## CaMgGeO$_{4}$ (Pnma)
r²SCAN, of the electrons alone, at long wavelengths results
Δn: 0.040
n: 1.727

## MgSb$_{2}$O$_{6}$ (P4$_{2}$/mnm)
r²SCAN, of the electrons alone, at long wavelengths results
Δn: 0.081
n: 1.952
measured: refractive index = 1.885 (bystromite, at 589 nm)

## ZrSe2S (P21/m)
r²SCAN, of the electrons alone results
Δn: 0.920
n: 3.017

## BaHgO$_{2}$ (P$\bar{6}$m2)
HSE06, of the electrons alone, at long wavelengths results
Δn: 0.310
n: 1.833

## RbN$_{3}$ (C2/m)
r²SCAN, of the electrons alone, at long wavelengths results
Δn: 0.393
n: 1.601

## β-GaSe (P6$_{3}$/mmc)
r²SCAN, of the electrons alone, at long wavelengths results
Δn: 0.343
n: 2.605
measured: GaSe (phase not stated): size of the birefringence = 0.373 (single crystal, negative uniaxial), refractive index = 3 (at 514 nm)

## Tl$_{3}$InCl$_{4}$ (P4mm)
r²SCAN, of the electrons alone results
Δn: 0.030
n: 2.315

## Sn2GeBr6 (R-3m)
r²SCAN, of the electrons alone results
Δn: 0.386
n: 2.287

## Na$_{2}$ZnTe$_{2}$ (Ibam)
r²SCAN, of the electrons alone, at long wavelengths results
Δn: 0.192
n: 2.350

## CuC$_{4}$N$_{3}$ (Ima2)
r²SCAN, of the electrons alone results
Δn: 0.541
n: 2.016

## NaTlO (R$\bar{3}$m)
r²SCAN, of the electrons alone, at long wavelengths results
Δn: 0.245
n: 2.426

## LiSrAlSb$_{2}$ (I$\bar{4}$m2)
r²SCAN, of the electrons alone, at long wavelengths results
Δn: 0.299
n: 3.425

## PbSeO$_{3}$ (P2$_{1}$/m)
r²SCAN, of the electrons alone, at long wavelengths results
Δn: 0.118
n: 2.106
measured: refractive index = 2.12 (mineral optics)

## K$_{2}$TeSe$_{2}$ (Immm)
r²SCAN, of the electrons alone, at long wavelengths results
Δn: 1.567
n: 2.713

## SrCd$_{2}$Sb$_{2}$ (P$\bar{3}$m1)
r²SCAN, of the electrons alone, at long wavelengths results
Δn: 0.328
n: 3.594

## Zn$_{2}$(TeO$_{3}$)Br$_{2}$ (Pccn)
r²SCAN, of the electrons alone, at long wavelengths results
Δn: 0.046
n: 1.942

## PbI$_{2}$ (P$\bar{6}$2m)
r²SCAN, of the electrons alone results
Δn: 0.069
n: 2.903
measured: PbI2 (P-3m1): refractive index = 2.7

## LiV$_{2}$O$_{5}$F (Cm)
r²SCAN, of the electrons alone, at long wavelengths results
Δn: 0.639
n: 2.219

## KICl$_{4}$ (I4/mcm)
r²SCAN, of the electrons alone, at long wavelengths results
Δn: 0.221
n: 1.859

## triclinic RbSO₄F (P1̄, #2)
r²SCAN, of the electrons alone, at long wavelengths results
Δn: 0.136
n: 1.532

## BaMg$_{2}$F$_{6}$ (Fm$\bar{3}$m)
r²SCAN, of the electrons alone, at long wavelengths results
Δn: 0.000
n: 1.453

## Na$_{7}$S$_{2}$Cl$_{3}$ (P3m1)
r²SCAN, of the electrons alone, at long wavelengths results
Δn: 0.015
n: 1.615

## TlC$_{2}$O$_{2}$ (Fmmm)
r²SCAN, of the electrons alone results
Δn: 0.387
n: 1.955

## ZnC$_{2}$N$_{3}$ (C2/m)
r²SCAN, of the electrons alone, at long wavelengths results
Δn: 0.538
n: 1.769

## NbOF$_{3}$ (Cm)
r²SCAN, of the electrons alone results
Δn: 0.301
n: 1.749

## BiSeI (Pmmn)
r²SCAN, of the electrons alone results
Δn: 2.072
n: 3.585

## PbBi$_{2}$Po$_{2}$Te$_{2}$ (R$\bar{3}$m)
r²SCAN, of the electrons alone, at long wavelengths results
Δn: 0.507
n: 5.684

## NaN$_{3}$ (Pmmn)
HSE06, of the electrons alone, at long wavelengths results
Δn: 0.424
n: 1.536
measured: NaN3 (R-3m): size of the birefringence = 0.36 (at 589 nm), refractive index = 1.52 (along c)

## RbTlO2 (R-3m)
HSE06, of the electrons alone, at long wavelengths results
Δn: 0.291
n: 2.070

## LiMoS$_{2}$ (P$\bar{1}$)
r²SCAN, of the electrons alone, at long wavelengths results
Δn: 1.309
n: 3.417

## K$_{2}$WSe$_{4}$ (Pnma)
r²SCAN, of the electrons alone, at long wavelengths results
Δn: 0.156
n: 2.241

## Li$_{3}$AuS$_{2}$ (Ibam)
r²SCAN, of the electrons alone, at long wavelengths results
Δn: 0.080
n: 2.263